{"formula": "RbMnSb", "sg": "P4/nmm", "case": "neutral H interstitial (H_i), 24-atom supercell, -1.5% in-plane biaxial strain, (001)-oriented in the ordered crystal's frame, pure-element reservoirs", "xc": "r2SCAN+rVV10", "remark": "doubtful: it includes the strain energy of another functional's geometry", "formation energy [eV]": 0.75}
{"formula": "HfZrTaSe6", "case": "Se-site Sb (SbSe) (next to 2 Ta and 1 Zr) in a sheet, 1/18 substitution", "xc": "GGA-PBEsol", "lattice constant a [Å]": 3.612, "lattice constant b [Å]": 18.84, "out-of-plane distance between the outermost atoms [Å]": 3.587, "mean distance between the dopant and its 3 nearest neighbours [Å]": 2.838, "per-atom area change ΔA/A0 [%]": -0.033}
{"formula": "ordered Hf0.25Zr0.75S2", "sg": "C222", "xc": "PET-OMAD-S (machine-learned potential)", "formation energy [eV atom⁻¹]": -1.49}
{"formula": "PdTeSe", "sg": "P3m1", "case": "Se-site Br (BrSe) (site 1 of 3), 1/12 substitution", "xc": "PBE+D3(BJ)", "density of states N(E) averaged over approximately EF ± 0.4 eV [states/eV per atom]": 0.479}
{"formula": "stannic oxide (SnO2)", "case": "film with its surfaces parallel to the (010) planes, ≈12 Å thick, O → Se substitution at the outermost O sites", "xc": "GGA-PBEsol", "electron work function [eV]": 4.78}
{"formula": "ordered ZnS0.2Se0.8", "sg": "Cm", "case": "neutral vacancy on the Se sublattice (VSe) (site 1 of 4), 30-atom supercell", "xc": "GGA-PBE", "calculated largest spacing between adjacent energy levels near the Fermi level [eV]": 1.312, "calculated occupied-unoccupied gap [eV]": 1.312, "experiment": "ZnS0.2Se0.8 (P63mc): band gap = 2.84 eV (nanostructure, UV-vis absorption edge)"}
{"formula": "WMoSi4", "sg": "Cmmm", "xc": "PET-OMAD-S (machine-learned potential)", "formation energy [eV atom⁻¹]": -0.52}
{"formula": "RbC8", "sg": "P6/mmm", "case": "(10-10) surface, 8.5 Å film", "xc": "LDA", "mean distance to the closest neighbouring atom [Å]": 1.580, "separation of the film's two opposite outermost atomic planes [Å]": 9.089, "smallest interatomic separation [Å]": 1.414}
{"formula": "In2AlSb3", "sg": "P3m1", "xc": "PET-OMAD-S (machine-learned potential)", "volume [Å³/atom]": 32.6}
{"formula": "GaAl6", "sg": "C2/m", "case": "neutral vacancy on the Ga sublattice (VGa), aluminum-rich, 35 atoms/cell", "xc": "GGA-PBEsol", "formation energy [eV]": 0.56}
{"formula": "low cristobalite (silicon dioxide)", "xc": "r²SCAN", "remark": "doubtful: it includes the strain energy of another functional's geometry", "formation energy [eV atom⁻¹]": -3.04, "experiment": "formation enthalpy = -909.5 kJ/mol (α-cristobalite, 298 K)"}
{"formula": "indium(III) nitride (InN)", "case": "(11-20) surface, t_film = 7.1 Å", "xc": "HSE", "calculated band gap [eV]": 1.30, "experiment": "bulk InN (P63mc): band gap = 0.7 eV (300 K, direct)"}
{"formula": "Co3Pd4", "sg": "C2/m", "case": "(100) surface, t_film = 5.2 Å", "xc": "LDA", "mean distance to the closest neighbouring atom [Å]": 2.485, "separation of the film's two opposite outermost atomic planes [Å]": 4.233, "smallest interatomic separation [Å]": 2.481}
{"formula": "tetragonal thallium monoselenide", "case": "(101) surface, t_film = 8.1 Å", "xc": "PBE0@PBE", "calculated minimum direct band gap [eV]": 2.514, "experiment": "bulk TlSe (I4/mcm): smallest direct gap = 0.99 eV (in the basal plane, polarised optical measurement)"}
{"formula": "ordered SnSe0.5Te0.5", "sg": "R-3m", "case": "(11-20) surface, t_film = 4.3 Å", "xc": "HSEsol", "electron affinity (EA) [eV]": 3.56}
{"formula": "ordered NiGe0.5Si0.5", "sg": "Pmc21", "case": "(010) surface, t_film = 17.2 Å", "xc": "GGA-PBE", "surface energy per unit area [J/m^2]": 1.88}
{"formula": "Fe3CoB2", "sg": "Fmm2", "case": "Fe-site Mn (MnFe) (next to 4 B, 3 Co and 8 Fe), 8.33% Mn-doped, +1.6% (010) epitaxial strain ({110} in tetragonal indexing)", "xc": "LDA", "lattice constant a [Å]": 4.154, "lattice constant b [Å]": 6.856, "c-axis length [Å]": 7.113, "mean distance between the dopant and its 15 nearest neighbours [Å]": 2.435, "relative change in volume per atom [%]": 0.170}
{"formula": "ordered Mg0.75Cd0.25", "sg": "Pm-3m", "case": "(111) surface, t_film = 12.7 Å", "xc": "PBE+D3(BJ)", "electron work function [eV]": 3.85}
{"formula": "Pd3Pt3Ga2", "sg": "Fmmm", "xc": "WC", "remark": "doubtful: it includes the strain energy of another functional's geometry", "enthalpy of mixing ΔH_mix from the Pm-3m end members Pt3Ga and Pd3Ga [meV/atom]": -3.973}
{"formula": "Rh", "sg": "Fm-3m", "case": "(111) surface, 6.6 Å film", "xc": "GGA-PBE", "density of states N(E) averaged over approximately EF ± 0.2 eV [states/eV per atom]": 1.746}
{"formula": "ordered GaTe0.5Se0.5", "sg": "P3m1", "case": "two-dimensional structure, 2-layer slab", "xc": "HSE06@PBE", "electron affinity (EA) [eV]": 3.66}
{"formula": "ordered Ge0.75Si0.25", "sg": "C2/m", "case": "neutral vacancy on the Si sublattice (VSi), +1% biaxial (11-20) strain, 32-atom supercell, Si-rich conditions", "xc": "MACE-MPA-0 (machine-learned potential)", "formation energy [eV]": 1.94}
{"formula": "magnesium silicon phosphide (MgSiP2)", "sg": "R-3m", "case": "(10-10) surface, t_film = 7.1 Å", "xc": "GGA-PBE", "remark": "doubtful", "density of states N(E) averaged over approximately EF ± 0.2 eV [states/eV per atom]": 0.301}
{"formula": "CuZr2", "sg": "C2/m", "case": "(110) surface, 9.0 Å film", "xc": "EAM (force field)", "surface energy per unit area [J/m^2]": 1.39}